Computed values

[DFT-PBEsol] AlIn₂PSb₂ (I-4m2): elastic Debye temperature = 248.3 K
[SCAN+rVV10] Ga₁₂AgY₃ (P4/mmm), V_Y⁰ (site 2 of 2), 32-atom supercell, referenced to the pure elements (remark: doubtful: it includes the strain energy of another functional's geometry): defect formation energy = 3.19 eV
[DFT-PBEsol] Bi₂Pd₉Pt (P4/mmm), Biᵢ⁰, simulation box of 24 atoms: density of states within about 0.4 eV of the Fermi level = 0.786 states/eV per atom
[DFT (LDA)] IrK₂O₄ (C2/m), (001) surface, thickness t = 11.6 Å (remark: doubtful: it includes the strain energy of another functional's geometry): surface energy = 0.52 J/m2
[hybrid DFT (HSE06)] CoLa₃ (Pnma), (001) surface, thickness t = 16.2 Å: density of states within about 0.2 eV of the Fermi level = 0.914 states/eV per atom
[hybrid DFT (HSE06)] V₂CoS₄ (C2/m): density of states within about 0.4 eV of the Fermi level = 0.332 states/eV per atom
[rev-vdW-DF2] Rh₃Ru (P6₃/mmc), (0001) surface, thickness t = 6.5 Å (remark: doubtful: it includes the strain energy of another functional's geometry): surface energy = 2.60 J/m2
[DFT (r2SCAN)] FeLaBaO₄ (I4mm), (100) surface, thickness t = 5.6 Å: net moment = 0.71 μB/atom
[r2SCAN+SOC] Cu3Sn (P63/mmc), (11-20) surface, 13.7 Å film: density of states within about 0.2 eV of the Fermi level = 0.323 states/eV per atom
[DFT (LDA)] Hg₆CdBeSe₈ (P-42m), V_Se⁰ (next to 1 Be), 32-atom supercell, referenced to the pure elements (remark: doubtful: it includes the strain energy of another functional's geometry): defect formation energy = 1.87 eV
[DFT-PBEsol] ZnPt₂Si₂ (C2/m): lattice constant a = 5.441 Å, lattice constant b = 6.825 Å, lattice constant c = 4.508 Å, density = 10.70 g/cm³, mean distance to the nearest neighbour = 2.450 Å, β of the conventional cell = 108.4 °
[N12] AlCu₂Ca (P6₃/mmc), (10-10) surface, thickness t = 7.3 Å (remark: doubtful: it includes the strain energy of another functional's geometry): surface energy = 1.38 J/m2
[hybrid DFT (HSE06)] SnPdU (P6₃/mmc), (10-10) surface, thickness t = 8.5 Å: calculated band gap = 0.00 eV; vs experimental value: bulk SnPdU (CaIn2 type, P63/mmc): band gap 0 eV (a metal, no gap)
[AM05] WSi₄C₅ (R3m): density of states within about 0.4 eV of the Fermi level = 0.211 states/eV per atom
[PET-OMat-S (machine-learned potential)] Sn₂Rh (I4/mcm): volume = 20.2 Å³/atom; vs experimental value: volume 19.25 Å³/atom (diffraction)
[DFT (r2SCAN)] pyrite-type GeN₂, F_N, 1 of 16 replaced: substitution energy = -1.13 eV